Simulation summary

With HSEsol, we obtain for tetragonal Ba4PBiO in I4mm (+0.75% shear strain between [100] and [001]) (remark: without LO-TO splitting) a maximum zone-center phonon frequency (no LO-TO splitting) of 292 cm-1.
With DFT (PBEsol), we obtain for In2AsSb in Pmn21 (remark: without LO-TO splitting) a maximum zone-center phonon frequency (no LO-TO splitting) of 210 cm-1.
With hybrid DFT (HSE06), we obtain for AlB2-type zirconium boride in P6/mmm (+1.5% shear strain between [0001] and [1-100]) (remark: without LO-TO splitting) a maximum zone-center phonon frequency (no LO-TO splitting) of 801 cm-1.
Calculations on rhombohedral La4Zn3Ga in R-3m with hybrid DFT (HSE06) (remark: without LO-TO splitting) yield a maximum zone-center phonon frequency (no LO-TO splitting) of 123 cm-1.
Measurements on unstrained AgAlO2 (3-layer polytype, R-3m) find a highest zone-centre phonon of 711 cm⁻¹ (powder, Raman). Calculations on 2H-silver aluminium oxide (+2.25% uniaxial strain along [1-100]) with DFT (PBEsol) (remark: without LO-TO splitting) yield a maximum zone-center phonon frequency (no LO-TO splitting) of 773 cm-1.
With DFT (PBEsol), we obtain for orthorhombic Pt2Pd2In in Immm (remark: without LO-TO splitting) a maximum zone-center phonon frequency (no LO-TO splitting) of 198 cm-1.
With DFT (PBEsol), we obtain for tetragonal MnFe2Co3 in P4/mmm (+2.4% biaxial strain in the (110) plane, other dimensions held) (remark: without LO-TO splitting) a maximum zone-center phonon frequency (no LO-TO splitting) of 284 cm-1.
Calculations on monoclinic VBiO5 in C2/c with hybrid DFT (HSE06) (remark: without LO-TO splitting) yield a maximum zone-center phonon frequency (no LO-TO splitting) of 944 cm-1.
As measured, RuO2 (P42/mnm) has a highest zone-centre phonon of 716 cm⁻¹ (rutile, single crystal, B2g, highest of Raman-active modes only, Raman scattering). With hybrid DFT (HSE06), we obtain for RuO2 in P42/mnm (remark: without LO-TO splitting) a maximum zone-center phonon frequency (no LO-TO splitting) of 714 cm-1.
With PET-OMAD-S+D3(BJ) (machine-learned potential), we obtain for trigonal InGeSbS in P3m1 (remark: without LO-TO splitting) a maximum zone-center phonon frequency (no LO-TO splitting) of 267 cm-1.
Calculations on rhombohedral Zn4S3Te in R3m (-3% uniaxial strain along [0001]) with PET-OMAD-S (machine-learned potential) (remark: without LO-TO splitting) yield a maximum zone-center phonon frequency (no LO-TO splitting) of 347 cm-1.
Measurements on Cu2ZnSnSe4 (I-4) find a highest zone-centre phonon of 236 cm⁻¹ (powder, Raman). Calculations on tetragonal copper zinc tin selenide (Cu2ZnSnSe4) in I-42m with DFT (PBEsol) (remark: without LO-TO splitting) yield a maximum zone-center phonon frequency (no LO-TO splitting) of 223 cm-1.